Calculated properties

compound, space group, system, functional, remark, result, measured
silver diphosphide (AgP2), "P21/c, monoclinic", -, HSE06 hybrid DFT, -, calculated Eg (direct) 1.36 eV; calculated E_gap with SO coupling 1.23 eV, -
NaMn5Cl12, C2/m, -, r²SCAN+U+rVV10, -, ρ 2.91 g cm⁻³; E_hull (compound itself excluded from the hull) 10 meV atom⁻¹, -
cupromolybdite (Cu3Mo2O9), -, -, r²SCAN+U+rVV10, -, net spin moment 0.00 μ_B/atom, -
BGSe (BaGa4Se7), "Pc, monoclinic", (001) slab, r2SCAN meta-GGA, may be polar, specific surface energy 0.42 J/m², -
HfTaSe4, "C2/m, monoclinic", -, vdW-DF3-opt2, -, net spin moment 0.00 μ_B/atom, -
hexagonal BaTcO3, -, -, r2SCAN meta-GGA, -, ΔEf -2.42 eV per atom, -
(110) Ti6Pd7Al16 surface, "Fm-3m, cubic", -, r2SCAN meta-GGA, -, specific surface energy 1.64 J/m², -
Co2MnSi, "Imm2, orthorhombic", -, r2SCAN meta-GGA, -, ΔEf -0.29 eV per atom, "Co2MnSi (Fm-3m): formation enthalpy -169 kJ/mol (at 298 K, by direct synthesis calorimetry)"
YFe2Al, "Pmma, orthorhombic", -, r2SCAN meta-GGA, -, ρ 5.45 g cm⁻³; E_hull (compound itself excluded from the hull) 3 meV atom⁻¹; E_coh 4.50 eV per atom; D(EF) 0.49 per eV per atom, -
TbZn, Pm-3m, -, DFT (PBEsol), -, modulus of elasticity in shear 30 GPa; tensile modulus 77.3 GPa, -
selenium hexafluoride (SeF6), "R-3, rhombohedral", -, r²SCAN+rVV10, -, ΔEf -1.80 eV per atom, -
Ag2GaBSe4, "I-4, tetragonal", -, AFQMC on cohesion (with the RPA's size correction), -, AFQMC atomization energy per atom 3.49 eV per atom; relative correlation contribution to the cohesive energy 46 %, -
MgAl10O16, "Cm, monoclinic", -, r2SCAN meta-GGA, -, compression modulus 207 GPa, -
LaMnSbO6, P312, start: r²SCAN, spin-polarised G0W0@r²SCAN (with PBEsol+U's spin-orbit coupling added), -, r2SCAN+G0W0 band gap with SOC 4.46 eV; exchange splitting of the conduction band edge from G0W0 on top of r2SCAN including spin-orbit coupling 0.00 eV; position of the lowest empty d state relative to the CBM from r²SCAN-based G₀W₀ with spin-orbit coupling 0.00 eV, -
ordered W0.875Mo0.125, "R-3m, rhombohedral", -, r2SCAN meta-GGA, -, volume per atom 15.9 Å^3/atom, -
Ba2GeS4, "Pnma, orthorhombic", -, r²SCAN+rVV10, -, ρ 4.20 g cm⁻³; E_hull (compound itself excluded from the hull) 15 meV atom⁻¹; E_coh 4.70 eV per atom, "density 4.19 g/cm³ (orthorhombic, calculated from X-ray cell)"
(0001) MnFeGe surface, "P-3m1, trigonal", -, r2SCAN meta-GGA, -, specific surface energy 1.18 J/m², -
MgPt7, Fm-3m, (211) surface, r2SCAN meta-GGA, -, specific surface energy 1.92 J/m², -
magnesium selenate (MgSeO4), "Pnma, orthorhombic", -, the RPA on formation and cohesion (on r²SCAN's orbitals), -, RPA cohesive energy 3.92 eV per atom; formation energy in the random phase approximation -1.66 eV per atom, MgSeO4 (phase not stated): formation enthalpy -968.51 kJ/mol (298 K)
ErNi3Si, "I4mm, tetragonal", -, r2SCAN meta-GGA, -, ΔEf -0.61 eV per atom, -
HoFe6Al6, Immm, -, r2SCAN meta-GGA, 4f moments left out; the magnetic order is undecided, net spin moment 0.93 μ_B/atom, "HoFe6Al6 (alloy, I4/mmm): saturation moment per atom 0 μB (4.2 K, magnetization)"
Ca3(BO3)As, "P63/mmc, hexagonal", -, r2SCAN meta-GGA, -, net spin moment 0.00 μ_B/atom, -
MnCu4Sn, "F-43m, cubic", -, r2SCAN meta-GGA, -, modulus of elasticity in shear 63 GPa; tensile modulus 163 GPa, -
Rb3Au2Br, "I4/mmm, tetragonal", -, HSE06 hybrid DFT, -, calculated Eg (direct) 3.24 eV, -
indium sulfide (In2S3), "R-3c, rhombohedral", -, AFQMC on cohesion (with the RPA's size correction), -, AFQMC atomization energy per atom 3.59 eV per atom; relative correlation contribution to the cohesive energy 45.4 %, In2S3 (I41/amd): cohesive energy 3.45 eV per atom (heats of formation)
wadeite-type K2HfSi3O9, -, -, r2SCAN meta-GGA, -, ΔEf -3.09 eV per atom, -
wurtsalt ZnZrN2, P3m1, -, r²SCANh, -, ΔEf -1.15 eV per atom, -
MnSnF4, "P-1, triclinic", -, r²SCAN+U, -, compression modulus 25 GPa, -
TaVO4, "Cmmm, orthorhombic", -, HSE06 hybrid DFT, -, volume per atom 11.1 Å^3/atom, -
BaMnC, "P4/nmm, tetragonal", -, r²SCAN with spin-orbit coupling in second variation, -, orbital magnetic moment of the most magnetic atom (r2SCAN) 0.017 Bohr magnetons, -
Li2Mn3F8, "R-3m, rhombohedral", -, r²SCAN+U, the magnetic order is undecided, net spin moment 1.15 μ_B/atom, -
diamond cubic silicon, -, -, G0W0@r²SCAN, -, smallest direct quasiparticle gap from G0W0 on top of r2SCAN 3.39 eV; energy of the minimum direct gap above Eg in r²SCAN-based G₀W₀ 2.07 eV, "smallest direct gap 3.4 eV (diamond, approximate)"